{"formula": "Sr6ThO8", "sg": "Fm-3m", "xc": "r2SCAN meta-GGA", "formation energy from the elements [eV atom⁻¹]": -3.15}
{"formula": "Os3Te8", "sg": "R-3", "xc": "r2SCAN meta-GGA", "magnetization M [Bohr magnetons per atom]": 0.00}
{"formula": "CrVWO6", "sg": "P4_2nm", "xc": "r2SCAN+rVV10", "calculated direct gap Eg^dir [eV]": 0.54}
{"formula": "Lu2WO6", "sg": "P2/c", "xc": "DD-r2SCANH with spin-orbit coupling", "calculated bandgap [eV]": 5.46}
{"formula": "NdIrSi3", "sg": "I4mm", "xc": "r2SCAN meta-GGA", "cell volume per atom [A^3/atom]": 17.7}
{"formula": "La2CrO2Br4", "sg": "P2_1/m", "xc": "r2SCAN+U", "largest site-resolved magnetic moment [μB]": 3.63, "saturation magnetisation μ_0M_s [T]": 0.00, "lowest energy among non-FM spin configurations, referenced to FM [meV per magnetic atom]": -1}
{"formula": "tricadmium tellurate", "sg": "R3", "xc": "HSE06 hybrid DFT", "calculated bandgap [eV]": 2.30}
{"formula": "Nd2Mg2Ru", "sg": "I4/mmm", "xc": "GGA-PBE", "remark": "4f moments left out", "magnetization M [Bohr magnetons per atom]": 0.00}
{"formula": "BaCu(SeO3)2", "sg": "C2/c", "xc": "r2SCAN meta-GGA", "cell volume per atom [A^3/atom]": 16.6, "experiment": "volume 16.47 Å³/atom (diffraction)"}
{"formula": "LaRh4In4", "sg": "P4/nmm", "xc": "r2SCAN meta-GGA", "formation energy from the elements [eV atom⁻¹]": -0.60}
{"formula": "LiMnAs", "sg": "P4/nmm", "xc": "r2SCAN meta-GGA", "mass per unit volume [g/cm3]": 4.17, "E_coh [eV atom⁻¹]": 3.27, "experiment": "density 4.02 g/cm³ (LiMnP type, measured density)"}
{"formula": "Li3SiBO5", "sg": "P1", "xc": "r2SCAN meta-GGA", "magnetization M [Bohr magnetons per atom]": 0.00}
{"formula": "LiAgVO4", "sg": "I2_12_12_1", "xc": "r2SCAN meta-GGA", "calculated direct gap Eg^dir [eV]": 0.52}
{"formula": "SrY2Si6", "sg": "I4_1/amd", "xc": "r2SCAN meta-GGA", "formation energy from the elements [eV atom⁻¹]": -0.50}
{"formula": "Cu2AuGa", "sg": "P4/nmm", "xc": "r2SCAN meta-GGA", "cell volume per atom [A^3/atom]": 13.8}
{"formula": "KMgP", "sg": "P4/nmm", "xc": "HSE06 hybrid DFT", "calculated direct gap Eg^dir [eV]": 2.54}
{"formula": "V3Re2F15", "sg": "C2", "xc": "r2SCAN+U", "magnetization M [Bohr magnetons per atom]": 0.10}
{"formula": "defect chalcopyrite cadmium gallium telluride", "xc": "r2SCAN meta-GGA", "cell volume per atom [A^3/atom]": 32.8, "experiment": "volume 31.32 Å³/atom (diffraction)"}
{"formula": "CsRb2Ag3Bi2", "sg": "R-3m", "xc": "GGA-PBE", "magnetization M [Bohr magnetons per atom]": 0.00}
{"formula": "LiTiVO4", "sg": "Imma", "xc": "HSE06 hybrid DFT", "calculated direct gap Eg^dir [eV]": 2.24}
{"formula": "RbLaEuF6", "sg": "P-6", "xc": "r2SCAN meta-GGA", "remark": "the magnetic order is undecided", "largest site-resolved magnetic moment [μB]": 6.78, "saturation magnetisation μ_0M_s [T]": 0.57, "lowest energy among non-FM spin configurations, referenced to FM [meV per magnetic atom]": 0.0}
{"formula": "europium monotelluride", "sg": "F-43m", "xc": "r2SCAN+rVV10", "cell volume per atom [A^3/atom]": 48.4, "experiment": "EuTe (Fm-3m): volume 35.68 Å³/atom (diffraction)"}
{"formula": "CuVBr4", "sg": "P-42c", "xc": "r2SCAN meta-GGA", "remark": "the magnetic order is undecided", "largest site-resolved magnetic moment [μB]": 1.75, "saturation magnetisation μ_0M_s [T]": 0.12, "lowest energy among non-FM spin configurations, referenced to FM [meV per magnetic atom]": 1}
{"formula": "TlMg4AsSe4", "sg": "R3m", "xc": "HSE06 hybrid DFT", "calculated bandgap [eV]": 0.82}